Simulation summary

According to DFT (LDA), TiZrBa2O6 (Fm-3m, No. 225) (remark: doubtful: it includes the strain energy of another functional's geometry) has an alloy formation enthalpy from the R3m parent compounds BaTiO3 and BaZrO3 of -5.664 meV per atom.
According to DFT-PBEsol, RuIrCuAl3 (P2/m) has an electronic density of states near the Fermi level (within about 0.2 eV) of 0.403 states/eV per atom, an arithmetic mean of the Voigt and Reuss shear moduli of 72.40 GPa, an E_Hill of 187.0 GPa, a direction-averaged Drude plasma frequency of 5.498 eV, a ρ_0λ averaged over transport directions of 12.30 10⁻¹⁶ Ω m² and a polycrystalline Poisson's ratio ν (Hill average) of 0.291.
At the SCAN level, HfTi2Pt4Bi4 (I-42m) (remark: doubtful: it includes the strain energy of another functional's geometry) shows a ΔE_f of -0.74 eV per atom.
According to DFT-PBEsol, Zn3Ba3SbAs2H3 (R3, No. 146) has a Debye temperature derived from elastic moduli of 295.8 K.
According to MS-B86bl, Hf2ZrIr6Pt3 (C2/m) (-0.75% biaxial strain in the (001) plane) has an electronic density of states near the Fermi level (within about 0.4 eV) of 0.461 states/eV per atom, a ΔE vs. the undeformed cell of 3.675 meV per atom and an average in-plane stress (tensile positive) of -5.146 GPa.
According to hybrid DFT (HSE06), ScMgNO (P4/mmm, No. 123) (at 6 GPa) has a calculated band-gap energy of 1.97 eV.
At the PET-OMat-S (machine-learned potential) level, Sc4AsSe3 (Cmmm) (+3% biaxial strain in the (001) plane, other dimensions held) (remark: without LO-TO splitting) shows a top zone-centre optical mode of 235 cm⁻¹.
At the DFT (r2SCAN) level, AgScTe2 (P-421m, No. 113) (remark: without LO-TO splitting) shows a top zone-centre optical mode of 196 cm⁻¹.
According to SCAN+rVV10, AuPtRhZr (Pmmm, No. 47) has an average volume per atom of 15.9 Å^3/atom.
At the HSE06+D3(BJ) level, patronite VS4 (C2/c, No. 15) shows a calculated E_g^dir of 1.617 eV. As measured, it has a band gap of 1.0 eV (approximate).
According to DFT (r2SCAN), Rh2Ga2Ge (P-3m1) (on the lattice of Co2Ga2Ge) has an electronic density of states near the Fermi level (within about 0.2 eV) of 0.325 states/eV per atom.
At the DFT (r2SCAN) level, ZnSc2Zr3 (P4/mmm, No. 123) shows a softest optical mode frequency at q = 0 (negative if unstable) of 70.36 cm⁻¹.
According to SevenNet-0 (machine-learned potential), Mg4Hg2S3Se3 (P3m1, No. 156) has a softest optical mode frequency at q = 0 (negative if unstable) of 21.02 cm⁻¹.
At the DFT-PBEsol level, FeZnSb (P4/nmm, No. 129) shows a C44 of 55.05 GPa, a polycrystalline Poisson's ratio ν (Hill average) of 0.271, a polycrystalline longitudinal elastic wave velocity v_l of 4.928 km s⁻¹, a polycrystalline transverse sound velocity of 2.763 km s⁻¹ and a Debye temperature derived from elastic moduli of 363.6 K.
According to EAM (force field), Cu3Au-type PbPt3 has a softest optical mode frequency at q = 0 (negative if unstable) of 32.73 cm⁻¹.
At the DFT-PBEsol level, Al2Ga2InP5 (I-4m2, No. 119) shows a polycrystalline transverse sound velocity of 3.520 km s⁻¹ and a Debye temperature derived from elastic moduli of 421.0 K.
According to MS-PBEl, PdIr2Y3 (P4/mmm, No. 123) has a ΔE_f of -0.79 eV per atom.
According to HISS, VP4 (C2/c, No. 15) has a softest optical mode frequency at q = 0 (negative if unstable) of -125.6 cm⁻¹.
At the hybrid DFT (HSE06) level, Mg6S5Se (P-3m1, No. 164) shows a ΔE_f of -1.55 eV per atom.
At the DFT (LDA) level, BaMgAg2 (R-3m) shows an electronic density of states near the Fermi level (within about 0.2 eV) of 0.527 states/eV per atom and a mean Fermi velocity ⟨v_F⟩ of 5.750 10⁵ m/s.
According to r²SCANh, cadmoselite (CdSe) (+3.38% shear strain between [1-100] and [0001]) has a calculated E_g^dir of 1.589 eV. Experiment gives unstrained CdSe (P63mc) a band gap of 1.7 eV (bulk).
According to optB86b-vdW, Nb3LiO8 (Cm, No. 8) has a calculated band-gap energy of 2.29 eV. Experiment gives Nb3LiO8 (P21/c) a band gap of 3.89 eV (powder, optical absorption edge).
At the PET-OMat-S (machine-learned potential) level, GaPtRh2 (P4/mmm, No. 123) shows a ΔE_f of -0.34 eV per atom.
At the hybrid DFT (HSE06) level, ordered In0.5Ga0.5S (P21/m, No. 11) (+0.8% biaxial strain in the (010) plane) shows a calculated band-gap energy of 1.57 eV.
According to PET-OMAD-S (machine-learned potential), ordered Mg0.25Hg0.75O (P-4m2, No. 115) (remark: without LO-TO splitting) has a top zone-centre optical mode of 529 cm⁻¹.
At the DFT-PBEsol level, CuNiY2 (Amm2, No. 38) shows a softest optical mode frequency at q = 0 (negative if unstable) of 125.9 cm⁻¹, a λ of 0.279 and an electron mean free path λ (300 K) of 6.914 nm.
According to PET-OMAD-S (machine-learned potential), Mn2V3TaTi4 (Amm2, No. 38) (+1% uniaxial strain along [100]) has a softest optical mode frequency at q = 0 (negative if unstable) of 22.04 cm⁻¹.
At the DFT-PBEsol level, SrMgZn2Ga (Imm2) (remark: without LO-TO splitting) shows a top zone-centre optical mode of 248 cm⁻¹.
At the rSCAN level, Zn2TiSi (P4/mmm, No. 123) (-2% biaxial strain in the (001) plane) shows an electronic density of states near the Fermi level (within about 0.2 eV) of 0.302 states/eV per atom, a mean Fermi velocity ⟨v_F⟩ of 6.306 10⁵ m/s, a ΔE vs. the undeformed cell of 10.72 meV per atom and an average in-plane stress (tensile positive) of -6.000 GPa.
At the DFT-PBEsol level, Al3GaIn4P8 (I-4m2, No. 119) shows an average electron effective mass of 0.16 mₑ.
At the hybrid DFT (HSE06) level, Zn3Au4Hf (P4/mmm, No. 123) shows a calculated band-gap energy of 0.00 eV.
According to PET-OMAD-S (machine-learned potential), chalcopyrite ZnSiN2 (remark: without LO-TO splitting) has a top zone-centre optical mode of 870 cm⁻¹.